First-principles data

| compound | symmetry | case | expt. | method | remark | result |
|---|---|---|---|---|---|---|
| Cu₂ZnSiO₄ | #12 | - | - | r2SCAN+D3(BJ) | - | formation energy per atom -1.62 eV/atom |
| orthorhombic Cu2GeSe3 | Imm2 | -0.5% biaxial strain in the (001) plane | Cu2GeSe3 (Imm2): a = 11.863, b = 3.954, c = 5.485 Å (powder XRD, on the paper's own axes); unstrained Cu2GeSe3 (Imm2): density = 5.57 g/cm³ | r2SCAN meta-GGA | - | unit-cell parameter a 3.967 Å; lattice constant b 11.67 Å; unit-cell edge length c 5.572 Å; density 5.623 g/cm^3; mean nearest-neighbour distance 2.383 Å; shortest Ge nearest-neighbour distance 2.372 Å |
| CsAg2F3 | Immm | - | - | PET-MAD-S 1.6 (machine-learned potential) | - | formation energy per atom -1.72 eV/atom |
| Fe₆Co₃SiGe₂ | #12 | - | - | DFT (PBEsol) | doubtful: it relaxed to a cell whose proportions differ from the given one's by over 8% | computed Eg 0.00 eV |
| BaCa3Se4 | Pm-3m | - | - | GW (G0W0 from r2SCAN) | - | computed Eg 3.61 eV |
| CaZn₂AlSi | #119 | - | - | SevenNet-0 (machine-learned potential) | - | bulk modulus B 65 GPa |
| Y₂InBiO₇ | #40 | - | - | r2SCAN meta-GGA | - | computed direct band gap 1.967 eV |
| AlGe₂Sb | #122 | - | - | SevenNet-l3i5 (machine-learned potential) | - | polycrystalline shear modulus in the Voigt-Reuss-Hill approximation 14.91 GPa; modulus of elasticity (Hill average) 41.31 GPa; C11 79.01 GPa; C12 51.99 GPa; C13 50.70 GPa; C33 77.06 GPa |
| ordered PbS₀.₄Se₀.₄Te₀.₂ | #160 | uniaxial strain ∥ [0001]: +2%, transverse dimensions constant | - | HSE06 hybrid DFT | - | lowest optical phonon frequency at Γ (imaginary shown as negative) 19.69 1/cm |
| In₂GaNSb₂ | #156 | - | - | r2SCAN meta-GGA | - | unit-cell parameter a 4.149 Å; unit-cell edge length c 10.47 Å; density 5.926 g/cm^3; mean nearest-neighbour distance 2.422 Å; shortest Sb nearest-neighbour distance 2.587 Å; longest center-to-vertex distance in the Sb coordination polyhedron 2.874 Å |
| Cs2Ag2HfSe2S2 | C2 | - | - | rev-vdW-DF2 | doubtful | reciprocal of the direction-averaged inverse hole effective mass 0.892 m0 |
| HgBe₄S₅ | #119 | - | - | r2SCAN meta-GGA | doubtful | reciprocal of the direction-averaged inverse hole effective mass 0.669 m0 |